Simulation summary

When δ-NbNi3 is calculated with r2SCAN, the E_form is -0.28 eV/atom. When it is measured, the formation enthalpy is -130 kJ/mol (give or take 0.049, by calorimetry).
We ran r2SCAN on ordered RhSn0.5Si0.5 (Pmmn) and found that its E_form is -0.70 eV/atom.
When Y4Ni4I (P-3m1) is calculated with r2SCAN+rVV10, the E_form is -0.50 eV/atom.
When Li3SiBO5 (Pna21) is calculated with r2SCAN, the E_form is -2.63 eV/atom.
We ran r2SCAN on CoNiGa2 (Fm-3m) and found that its E_form is -0.28 eV/atom.
When La2Th5Si12 (P6/mmm) is calculated with r2SCAN+rVV10, the E_form is -0.62 eV/atom.
We ran PBE on W (Pm-3n) and found that its E_form is 0.09 eV/atom.
We ran PBE on Pt3In7 (Im-3m) and found that its E_form is -0.42 eV/atom.
We ran r2SCAN+rVV10 on sulvanite Cu3VS4 and found that its E_form is -0.70 eV/atom.
When SrRh4Ge4 (I4/m) (no spin) is calculated with r2SCAN, the E_form is -0.56 eV/atom.
We ran vdW-DF-cx on La2PI2 (P-3m1) and found that its E_form is -1.62 eV/atom.
When LiPdZrTe4 (P3m1) is calculated with r2SCAN+rVV10, the E_form is -0.75 eV/atom.
We ran r2SCAN on SiS2 (C2) and found that its E_form is -0.72 eV/atom. In experiments on SiS2 (Ibam), the formation enthalpy is -250.6 kJ/mol (298 K).
When SbO(PO4) (C2/c) is calculated with LDA, the E_form is -2.08 eV/atom.
When cubic pyrochlore Sc2Ge2O7 is calculated with r2SCAN, the E_form is -2.77 eV/atom.
We ran r2SCAN on Ca6ZrO8 (Fm-3m) and found that its E_form is -3.33 eV/atom.
We ran r2SCAN on Y2GaH2 (P-3m1) and found that its E_form is -0.65 eV/atom.
We ran HSE06+D3 on Cu2CdI4 (I-42m) and found that its E_form is -0.43 eV/atom.
When NbGe2 (P6222) is calculated with r2SCAN, the E_form is -0.33 eV/atom. Measurements on NbGe2 (P6222) find a formation enthalpy of -20.8 kcal/mol (298 K).
We ran r2SCAN on YSiBr (P4/nmm) and found that its E_form is -1.27 eV/atom.
We ran r2SCAN+rVV10 on Pb2OS (C2/m) and found that its E_form is -0.93 eV/atom.
When LaAg3O6 (C2/m) is calculated with r2SCAN+rVV10, the E_form is -1.03 eV/atom.
When half-Heusler TiNiGe (F-43m) is calculated with r2SCAN, the E_form is -0.75 eV/atom.
When YN (P63/mmc) is calculated with r2SCAN, the E_form is -1.60 eV/atom. As measured, YN (fcc, Fm-3m) has a formation enthalpy of -71.5 kcal/mol (298 K).